Simulation summary

SrCaPd4Al2 (Pmm2), 1 + 1 superlattice
functional: BEEF-vdW
DOS within ~0.4 eV of E$_F$: 0.381 states/eV per atom

strontium iron bismuth nitride Sr$_2$Fe$_2$Bi$_2$N (C2/m)
functional: HSE
remark: not the ground state; doubtful: it includes the strain energy of another functional's geometry
ΔH$_f$: -0.28 eV/atom

Mn-Al-In-Ga compound Mn$_4$Al$_2$InGa (P4/mmm), (2,2) superlattice
functional: PET-OMat-S (machine-learned potential)
ΔH$_f$: -0.10 eV/atom

Ca-Ni-Co compound Ca$_4$NiCo$_3$ (Pmm2)
functional: DFT-LDA
magnetic moment per atom: 0.27 μB per atom

La-Y-Os compound LaYOs$_4$ (Pmma), (2,2) superlattice
functional: GGA-PBEsol
calculated electronic band gap: 0.00 eV

Mg$_4$RhNiAuAg (R$\bar{3}$m), (2,2) superlattice
functional: GGA-PBEsol
mean atomic volume: 15.8 Å³ per atom

KSbSTe (P2$_1$/m)
functional: GGA-PBEsol
electron effective mass: 0.18 m0

manganese cobalt nitride MnCoN$_2$ (P$\bar{4}$m2), (1,1) superlattice
functional: r²SCAN
mean atomic volume: 9.4 Å³ per atom

Nb-Pt compound NbPt$_3$ (I4/mmm)
functional: MACE-MPA-0 (machine-learned potential)
bulk modulus B: 274 GPa

cobalt iridium silicide CoIr$_2$Si$_2$ (P$\bar{3}$m1)
functional: LDA (VWN)
DOS within ~0.4 eV of E$_F$: 0.329 states/eV per atom

CoIrPt2Cu2 (C2/m), 1 + 1 superlattice
functional: GGA-PBEsol
magnetic moment per atom: 0.42 μB per atom

strontium gallium niobium oxide Sr$_2$GaNbO$_6$ (Fm$\bar{3}$m)
functional: HSE
calculated electronic band gap: 4.96 eV
lab value: Sr2GaNbO6 (I4/m): band gap = 3.8 eV (powder, diffuse reflectance)